DFT results

* B5P3Sb2 (R3m): DFT (LDA) direction-averaged hole mass mh (harmonic mean) 0.281 mₑ
* In6GaSb7 (R3m): DFT (r2SCAN) (remark: doubtful) electronic density of states near the Fermi level (within about 0.4 eV) 0.032 states/eV per atom
* Pb2HfSnO6 (P4/mmm): revPBE calculated band gap 2.58 eV
* CrNbSe4 (P-6m2): MS2 (remark: doubtful) electronic density of states near the Fermi level (within about 0.2 eV) 0.487 states/eV per atom
* InAlO3 (R3c): DFT-PBEsol average volume per atom 10.2 Å³/atom
* SrAu2 (P6/mmm), -1% biaxial strain in the (0001) plane: PBE+D3(BJ) average volume per atom 24.7 Å³/atom [expt.: unstrained SrAu2 (Imma): volume = 24.15 Å³/atom (diffraction)]
* Li2SiO3 (Cmc2_1), -3.6% biaxial strain in the (001) plane, other dimensions held: DFT (r2SCAN) CBM effective mass 0.57 mₑ
* GaBiO4 (P3_121): DFT-PBE average volume per atom 16.9 Å³/atom
* modified-fluorite RuO2: DFT (r2SCAN) incompressibility 312 GPa [expt.: bulk modulus = 399 GPa (cubic Pa-3)]
* GaB3SbP3 (R3m): PET-OMat-S (machine-learned potential) formation energy from the elements 0.03 eV per atom
* rock-salt LiH, +5.4% shear strain between [110] and [001]: HSE06@PBE calculated band gap 3.95 eV
* Ba3ZrTi2O9 (P4mm), -1.2% uniaxial strain along [100]: DFT-PBEsol direction-averaged hole mass mh (harmonic mean) 1.387 mₑ, E(ε) − E(0) 1.346 meV atom⁻¹, uniaxial tensile stress (negative in compression) -2.515 GPa
* In5P3As2 (I-4m2): GFN1-xTB (tight binding) Voigt–Reuss–Hill shear modulus 19.58 GPa, VRH-averaged elastic modulus E 53.11 GPa, C11 93.18 GPa, C12 39.47 GPa, C13 52.24 GPa, C33 79.98 GPa
* Cu2InAlS4 (P-3m1): MACE-MPA-0 (machine-learned potential) (remark: without LO-TO splitting) highest Γ-point phonon frequency 462 cm^-1
* Li2MnF6 (P4_2/mnm): DFT (r2SCAN) average volume per atom 10.1 Å³/atom [expt.: Li2MnF6 (P-3m1): volume = 10.44 Å³/atom (diffraction)]
* double perovskite BaLaMn2O6, no spin: DFT-PBE average volume per atom 11.7 Å³/atom
* InAl3N4 (P3m1), at 15 GPa: GW (G₀W₀@PBE) calculated band gap 2.82 eV
* SbGaSe2Te (R3m): DFT (LDA) (remark: doubtful: it includes the strain energy of another functional's geometry) formation energy from the elements -0.24 eV per atom
* SnSi11 (C222), -0.8% biaxial strain in the (001) plane: SevenNet-0 (machine-learned potential) E(ε) − E(0) 0.794 meV atom⁻¹, average of the two in-plane principal stresses (tension taken as positive) -0.983 GPa
* PbSi3C2Ge2 (Amm2): DFT-PBE electronic density of states near the Fermi level (within about 0.2 eV) 0.244 states/eV per atom
* Mn3IrN (P-4m2), -2.4% uniaxial strain along [100], other dimensions held: DFT-PBE electronic density of states near the Fermi level (within about 0.4 eV) 0.657 states/eV per atom, largest on-site spin moment 2.646 μB, E(ε) − E(0) 7.938 meV atom⁻¹, uniaxial tensile stress (negative in compression) -9.206 GPa
* NaH (Fm-3m): SCAN average volume per atom 13.6 Å³/atom [expt.: volume = 14.53 Å³/atom (diffraction)]
* Ba3HfZr2O9 (Cmmm): DFT-PBEsol crystallographic density Dx 6.956 g/cc, ⟨dNN⟩ 2.257 Å, a-axis length 5.910 Å, cell parameter along the c axis 4.178 Å, avg. 1NN shell distance (Ba site) 2.952 Å
* In2PAs (Cm): PBE+D3(BJ) formation energy from the elements -0.17 eV per atom